We ran DFT (r2SCAN) on Zr₂VGa₃ [No. 194] and found that its formation enthalpy is -0.6 eV/atom.

When RbZn₂Sb₂ [No. 139] is calculated with DFT (PBEsol), the formation enthalpy is -0.2 eV/atom.

When PrCoO3 [Pnma] is calculated with r2SCAN+U, the formation enthalpy is -2.5 eV/atom.

When CsCuHfS₃ [No. 63] is calculated with DFT (r2SCAN), the formation enthalpy is -1.5 eV/atom.

When CrTiF₆ [No. 139] is calculated with r2SCAN+U, the formation enthalpy is -3.3 eV/atom.

When PCl₉ [No. 44] is calculated with r2SCAN+D4, the formation enthalpy is -0.6 eV/atom.

We ran DFT (r2SCAN) on KY(SO4)2 [C2] and found that its formation enthalpy is -2.3 eV/atom.

We ran DFT (r2SCAN) on LaIrAl₂ [No. 63] and found that its formation enthalpy is -0.9 eV/atom.

When BaGeWN₄ [No. 82] is calculated with hybrid DFT (HSE06), the formation enthalpy is -0.5 eV/atom.

We ran r2SCAN+D4 on bismuth tellurium bromide [No. 156] and found that its formation enthalpy is -0.6 eV/atom. When it is measured, the formation enthalpy is -127.2 kJ/mol (298 K, from decomposition vapour pressure data).

We ran r2SCAN+rVV10 on Ca₃GaAs₃ [No. 62] and found that its formation enthalpy is -1.2 eV/atom.

We ran rev-vdW-DF2 on AlSCl [No. 156] and found that its formation enthalpy is -1.4 eV/atom.

We ran DFT (r2SCAN) on NaFe2S3 [P21/m] and found that its formation enthalpy is -0.8 eV/atom.

We ran DFT (PBE) on AgCl₃ [No. 5] and found that its formation enthalpy is -0.3 eV/atom.

When Ni₂AlSi [No. 26] is calculated with DFT (PBE), the formation enthalpy is -0.5 eV/atom.

We ran hybrid DFT (HSE06) on Ba₂CaF₆ [No. 225] and found that its formation enthalpy is -3.7 eV/atom.

When P₂Br₃Cl₄ [No. 146] is calculated with r2SCAN+D4, the formation enthalpy is -0.6 eV/atom.

When Bi₂CdSe₄ [No. 12] is calculated with r2SCAN+rVV10, the formation enthalpy is -0.5 eV/atom.

When LiLuSi2O6 [C2/c] is calculated with DFT (PBE), the formation enthalpy is -2.9 eV/atom.

We ran DFT (r2SCAN) on Li₄FeSb₂ [No. 115] and found that its formation enthalpy is -0.4 eV/atom.

We ran r2SCAN+rVV10 on Mg5O3(TeO3)2 [P1] and found that its formation enthalpy is -2.2 eV/atom.

When FeMoBr₆ [No. 162] is calculated with r2SCAN+U, the formation enthalpy is -0.8 eV/atom.

We ran DFT (r2SCAN) on V₃Ni₃BeSi₂ [No. 189] and found that its formation enthalpy is -0.5 eV/atom.

When Cd3Mn2O5 [C2/m] is calculated with r2SCAN+U, the formation enthalpy is -1.6 eV/atom.